First-principles data

beta-PbO2, (110)-plane biaxial strain: +1% by DFT (LDA) (remark: without LO-TO splitting) → highest Γ-point phonon frequency 643 cm⁻¹; vs expt.: unstrained PbO2 (P42/mnm): highest zone-centre phonon 653 cm⁻¹ (Raman)
MgZn3S3Se in P3m1 by DD-RSH-CAM → theoretical electronic band gap 3.54 eV
Mg2Cd2Zn2Se5S in C2, #5 by r²SCAN+D4 → theoretical E_g^dir 1.901 eV
AuGaO2 in R-3m, #166, external pressure of 15 GPa by DFT-HSE06 → volume 11.2 A^3/atom
TiNb2CN2 in I4mm, #107 by TM → theoretical electronic band gap 0.00 eV
Ba2AuP in Fm-3m by DFT-PBEsol → CBM effective mass 0.12 mₑ
MgCdO2 in R3m by DFT-PBEsol → CBM effective mass 0.18 mₑ
FeNi2ZnN in P4/mmm by LAK → magnetic moment 0.56 μB/atom
Pd6Cu2AuZn3 in Cmmm, #65 by DFT-PBEsol → formation energy from the elements -0.36 eV per atom
NbTiC2 in Pmmn, #59 by DFT-HSE06 → Debye temperature from elastic constants 876.5 K
Mg2SiO4 in Cmc21, #36, external pressure of 20 GPa by DFT-PBEsol → volume 8.0 A^3/atom; vs expt.: Mg2SiO4 (Pnma) at ambient pressure: volume 10.37 Å³/atom (295 K, diffraction)
BaZnO2 in P3121, #152, uniaxial strain ∥ [0001]: -1.2% by DFT-r2SCAN → lowest zone-center optical phonon frequency (negative if imaginary) 77.58 cm⁻¹, relative permittivity ε_r (electronic contribution, averaged over directions) 3.872, polarization-averaged long-wavelength refractive index 1.968, n_e − n_o 0.009